compound & space group & case & measured & functional & remark & calculated band gap [eV] \\
\hline
Cd1 Cl4 Na2 & #55 & - & - & HSE06@PBE & - & 5.07 \\
W3Se4S2 & - & sheet & - & PBE & - & 1.73 \\
rhombohedral SbI3 & R-3 & - & band gap = 2.3 eV & HSE06 & - & 2.56 \\
Mo1 O12 Te2 W1 & #123 & - & - & SCAN & - & 0.60 \\
hcp Gd(0001) slab & #194 & 8.7 Å film & bulk Gd (α, P63/mmc): band gap = 0 eV (a metal, no gap) & revPBE & - & 0.00 \\
Al3 As1 P1 Sb1(010) slab & #8 & 8.2 Å film & - & r2SCAN & - & 1.32 \\
2H beta-GaSe & - & - & band gap = 2.0 eV & LDA & - & 0.81 \\
Au2 In1 Lu1(110) slab & #225 & 4.9 Å film & - & PBE & - & 0.00 \\
Al2 K1 Na1 Te4 & #97 & - & - & r2SCAN & - & 1.96 \\
Hf1 O6 Sn1 Sr2(100) slab & #87 & 8.7 Å film & - & PBEsol & - & 2.36 \\
Cd1 Te1 & - & - & band gap = 1.56 eV (bulk) & LDA & - & 0.35 \\
FeB-type TiSi & Pnma & (001) surface, 7.5 Å film & bulk TiSi (Pnma): band gap = 0 eV (metallic, no gap) & PBEsol & - & 0.00 \\
Al2 Ga2 S3 Se3 & #8 & - & - & PBE0 & - & 2.35 \\
rock-salt TaC(001) slab & #225 & 9.0 Å film & - & LDA & - & 0.00 \\
ordered Si$_{0.5}$Ge$_{0.5}$O$_2$ & #20 & - & - & HSE06 & - & 6.11 \\
Al3 As3 Ga1 In2 P3(010) slab & #8 & 6.1 Å film & - & r2SCAN & - & 0.84 \\
hexagonal WO$_3$(11$\bar{2}$0) slab & #191 & 12.3 Å film & WO3 (P6/mmm): band gap = 2.81 eV (nanostructure, UV-vis diffuse reflectance) & HSEsol & - & 1.30 \\
As5 Sb3 & #160 & - & - & HSE06 & - & 0.00 \\
Ca1 F1 H1(110) slab & #216 & 5.8 Å film & - & HSE06@PBE & - & 4.69 \\
InTe & - & sheet & - & HSE06@PBE & - & 1.88 \\
Ge1 O8 Si1 Sn2 & #47 & - & - & LDA & - & 1.00 \\
4H-ZnSe & - & - & ZnSe (zincblende, F-43m): band gap = 2.7 eV (298 K) & r2SCAN & - & 1.90 \\
VMo2ReS8 & - & sheet & - & PBE+SOC & - & 1.30 \\
Pb1 Sn3 Te4 & #221 & - & - & PBE & doubtful: the gap is so narrow that the bands may be crossed or inverted & 0.07 \\